tetragonal GaSb2Te (#123)
functional: r²SCAN+rVV10
shear modulus: 22 GPa
Young's modulus: 60 GPa

tetragonal In3AlP4 (#121)
functional: HSE06
computed bandgap energy: 2.05 eV
experimental value: In3AlP4 (alloy, P63mc): band gap = 2.05 eV (nanostructure, 300 K, cathodoluminescence)

monoclinic SrMgCoN2 (#12)
functional: r2SCAN
remark: without scattering by spins
κ_lat along the a axis at 300 K from the phonon Boltzmann equation in r2SCAN: 6.96 W m⁻¹ K⁻¹
lattice thermal conductivity along the b axis at 300 K (BTE, r2SCAN): 7.96 W m⁻¹ K⁻¹
c-axis phonon thermal conductivity κph at T = 300 K (Boltzmann transport equation, r²SCAN meta-GGA): 7.45 W m⁻¹ K⁻¹
average LTC at 300 K excluding isotope scattering, from r2SCAN Boltzmann transport calculations: 8.24 W m⁻¹ K⁻¹
r2SCAN Boltzmann-transport lattice thermal conductivity κl along the best-conducting direction at 300 K: 10.00 W m⁻¹ K⁻¹

tetragonal Al2SiTe (#122)
functional: AMSET without the carriers' screening of phonons (r²SCAN's bands fitted to HSE06's, with spin-orbit coupling)
p-type carrier mobility at 600 K computed with AMSET: 63 cm2/V·s
AMSET power factor S²σ at optimal hole doping at 600 K: 32.4 μW/(cm K²)
AMSET thermopower at 600 K for 10¹⁹ cm⁻³ hole doping: 387 μV K⁻¹
maximum p-type thermoelectric figure of merit at 600 K (assumed κL): 0.88
second-best-axis μp at 600 K computed with AMSET: 67 cm2/V·s
polar optical phonon scattering rate of holes in the pure crystal at 600 K: 44.2 per ps

monoclinic Zn2CoTeO6 (#15)
functional: Boltzmann equation in r²SCAN+U
relative contribution of phonon coherences to the lattice thermal conductivity at 300 K (BTE, r2SCAN+U): 3.03 %
r2SCAN+U average phonon linewidth-to-frequency ratio at 300 K: 1.7 %

tetragonal Sr5Si2P (#140)
functional: HSE06
computed bandgap energy: 0.00 eV

ZrGeTe4 (Cmc21), temperature: 300
functional: Boltzmann equation in the hybrid HSE06+D3
direction-averaged lattice thermal conductivity κ_lat at 300 K from the HSE06 phonon BTE: 3.99 W m⁻¹ K⁻¹
HSE06-BTE phonon thermal conductivity at 300 K, minimised over all directions: 1.76 W m⁻¹ K⁻¹
HSE06 Boltzmann-transport lattice thermal conductivity anisotropy (highest/lowest direction) at 300 K: 3.98
phonon ⟨Γ/ω⟩ at 300 K (HSE06, BTE): 1.10 %
relative coherence contribution to the lattice thermal conductivity at 300 K (BTE, HSE06): 2.00 %

hexagonal CaAs (#189)
functional: r2SCAN
formation energy per atom: -1.29 eV/atom

Tl3AsO4 (P63)
functional: r²SCAN+rVV10
crystallographic density Dx: 7.92 g/cm3
energy above the convex hull of competing phases: -80 meV/atom
cohesive energy: 3.86 eV/atom

4H-ZnSe
functional: r2SCAN
formation energy per atom: -0.85 eV/atom
experimental value: ZnSe (F-43m): formation enthalpy = -163 kJ/mol, or -0.845 eV/atom (298 K)

tetragonal Zn2SnSe4 (#121)
functional: Boltzmann equation in r²SCAN+rVV10
off-diagonal share of the lattice thermal conductivity at 300 K from r2SCAN Boltzmann transport: 1.20 %
ratio of maximum to minimum directional lattice thermal conductivity at 300 K from the Boltzmann transport equation with the r2SCAN functional: 1.46
smallest principal value of the lattice thermal conductivity tensor at 300 K from the Boltzmann transport equation with r²SCAN: 4.90 W m⁻¹ K⁻¹
average phonon broadening relative to mode frequency at 300 K from the BTE with the r2SCAN functional: 0.89 %
average lattice thermal conductivity at 300 K (r2SCAN+rVV10): 5.65 W m⁻¹ K⁻¹

rhombohedral Ni2CuSi4 (#166)
functional: r²SCAN with the coupling to phonons
Sommerfeld coefficient γ (r2SCAN, SOC-corrected where applicable): 5.07 mJ/(mol K²)

CuCd2GaTe4 (I-42m)
functional: HSE06
net magnetization: 0.00 μB per atom

trigonal Zr2TiC3 (#164)
functional: r2SCAN
r2SCAN resistivity of a square wire of width 8 nm at 300 K, including any spin-orbit correction: 49.7 uOhm cm
electron Drude lifetime τD at T = 300 K from r2SCAN, with spin–orbit correction if any: 23.6 fs
resistivity due to phonon scattering at 77 K, calculated with Ziman's formula: 0.87 uOhm cm
ωp (r2SCAN + SOC correction, if any): 3.45 eV
(1/ρ)(dρ/dT) of the phonon-limited resistivity at 300 K in r2SCAN with any SOC correction: 0.508 % per K
r2SCAN electrical resistivity anisotropy ratio (max/min, including any SOC correction): 1.11

trigonal MgZn2P2 (#164)
functional: r2SCAN
crystallographic density Dx: 4.17 g/cm3
energy above the convex hull of competing phases: -28 meV/atom
cohesive energy: 2.77 eV/atom

monoclinic RbMoBr3Cl3 (#8)
functional: r²SCAN+U+rVV10 with independent particles and r²SCAN+U+rVV10's gap, where absorption reaches 1 per μm
photon energy at which the absorption coefficient reaches 1 μm⁻¹: 0.69 eV

cubic Co3InN (#221), (111) surface plane
functional: r2SCAN
surface energy: 1.47 J/m²

LaCrTeO6 (P-31c), temperature: 300, mass of: La, mass: 69.7
functional: Boltzmann equation in r²SCAN+U, with La's mass set to 69.7
mean relative phonon linewidth at 300 K (BTE, r2SCAN+U, one element's mass changed): 1.04 %
relative coherence contribution to the lattice thermal conductivity at 300 K (BTE, r2SCAN+U, mass of one element modified): 4.02 %
τ_4ph⁻¹/τ_tot⁻¹ of heat-carrying modes (300 K, BTE, r²SCAN+U, modified mass for one element): 3.0 %
mean free path Λ50 at which the normalised cumulative κ_lat reaches 0.5 (r²SCAN+U BTE, one element's mass modified, T = 300 K): 26.8 nm

tetragonal LaOF
functional: DD-RSH-CAM with spin-orbit coupling
computed DD-RSH-CAM Eg(min. direct) − Eg(fundamental): 0.16 eV

rhombohedral Ga4SnSe8 (#160)
functional: HSEsol
computed direct band gap: 0.73 eV
bandgap calculated with spin–orbit coupling (SOC): 0.48 eV
crystallographic density Dx: 5.74 g/cm3
energy above the convex hull of competing phases: 108 meV/atom

B20 RhSn
functional: r2SCAN
formation energy per atom: -0.46 eV/atom

trigonal Er6C3Te2 (#164)
functional: phonons alone in r²SCAN, at 300 K
electronic mean free path ℓ at T = 300 K calculated with r²SCAN: 6.5 nm

orthorhombic LaInO3 (#62)
functional: r2SCAN
mean atomic volume: 14.1 A^3/atom
experimental value: volume = 13.97 Å³/atom (295 K, diffraction)

LiNbO3-type MgSnO3, temperature: 300
functional: HSE06
HSE06 lattice thermal conductivity κ_lat in the c direction at 300 K from the phonon Boltzmann equation: 19.30 W m⁻¹ K⁻¹
experimental value: MgSnO3 (phase not stated): thermal conductivity = 0.0761 W/(cm K) (317.3 K, bulk density 5.18 g/cm3, water absorption 0.26%)

tetragonal Nb2Co (#140), (211) surface plane, ISPIN = 1
functional: r2SCAN
surface energy: 2.58 J/m²

ErCu2Ga2 (P4/nmm)
functional: r²SCAN, for the best-conducting or the mean polarisation
remark: above a zero of ε1 at 3.02 eV that is too damped to count
lowest plasmon excitation energy (polarization-averaged or polarized along the best-conducting direction): 14.33 eV

HfZr (P-6m2), (10-13) surface
functional: r2SCAN
surface energy: 1.98 J/m²

orthorhombic Li2CdSnSe4 (#31), temperature: 300
functional: Boltzmann equation in PET-MAD, on a structure that the potential relaxed and DFT didn't
average lattice thermal conductivity at 300 K from the Boltzmann transport equation with a machine-learned potential: 3.71 W m⁻¹ K⁻¹
MLIP-BTE lattice thermal conductivity κL in the best-conducting direction at 300 K: 4.48 W m⁻¹ K⁻¹
lattice thermal conductivity along the least conductive direction at 300 K (BTE, machine-learned potential): 2.90 W m⁻¹ K⁻¹
anisotropy factor κ_lat(max)/κ_lat(min) at T = 300 K from the BTE with MLIP force constants: 1.55
average isotopically pure lattice thermal conductivity at 300 K (BTE, machine-learning potential): 3.80 W m⁻¹ K⁻¹
mean frequency-normalised phonon linewidth at 300 K from MLIP-based Boltzmann transport: 1.60 %

hexagonal AcIn5 (#191)
functional: r2SCAN
bulk modulus K: 51 GPa

ZrVCl6 (P-31c)
functional: r²SCAN+U+rVV10
computed direct band gap: 1.88 eV

hexagonal Ho3Y (#194)
functional: PBEsol
remark: 4f levels left out
computed bandgap energy: 0.00 eV

trigonal InSiO3 (#162)
functional: Boltzmann equation in r²SCAN
off-diagonal share of the lattice thermal conductivity at 300 K from r2SCAN Boltzmann transport: 1.00 %
ratio of maximum to minimum directional lattice thermal conductivity at 300 K from the Boltzmann transport equation with the r2SCAN functional: 1.09
smallest principal value of the lattice thermal conductivity tensor at 300 K from the Boltzmann transport equation with r²SCAN: 21.09 W m⁻¹ K⁻¹
average phonon broadening relative to mode frequency at 300 K from the BTE with the r2SCAN functional: 1.40 %
mean κ_lat at T = 300 K obtained by solving the phonon Boltzmann equation with r2SCAN force constants: 21.75 W m⁻¹ K⁻¹
r2SCAN orientationally averaged lattice thermal conductivity κ_lat for 20 nm grains at 300 K: 4 W m⁻¹ K⁻¹